DFT results

EAM (force field) gives Ni5Pt3 (space group I-4m2) a V/N of 12 Å3/atom.

PBEsol predicts that Pd2Ge (space group I4/mmm) has a V/N of 16 Å3/atom.

r2SCAN predicts that PtNi2In4 (space group R-3m) has a V/N of 19 Å3/atom.

MACE-MPA-0 (machine-learned potential) predicts that UCoAl4 (space group P-62m) (+1% strain applied along the [0001] axis) has a V/N of 17 Å3/atom. When unstrained UCoAl4 (P-62m) is measured, the volume is 16.61 Å³/atom (293 K, diffraction).

PET-MAD-S 1.6 (machine-learned potential) gives W4SiC (space group P4/mcc) a V/N of 13 Å3/atom.

EAM (force field) gives Al2Ni (space group I41/amd) (remark: doubtful: it relaxed to a cell whose proportions differ from the given one's by over 8%) a V/N of 16 Å3/atom.

SCAN predicts that MgIrRhAl (space group F-43m) (biaxial ε∥ = +1%, (001) plane) has a V/N of 14 Å3/atom.

HSE06+D3 gives N (space group P42/mnm) (external pressure of 2 GPa) (remark: doubtful: two programs disagree under rVV10) a V/N of 17 Å3/atom.

MACE-MPA-0 (machine-learned potential) gives LaPtGaSi (space group Cmcm) a V/N of 21 Å3/atom.

PBEsol gives V3Pt5 (space group P4/mmm) a V/N of 14 Å3/atom.

WC gives SrLi2SiTe4 (space group I222) a V/N of 29 Å3/atom.

r2SCAN predicts that CaSO4 (space group I41/a) has a V/N of 11 Å3/atom. In the lab, CaSO4 (Cmcm) shows a volume of 12.72 Å³/atom (diffraction).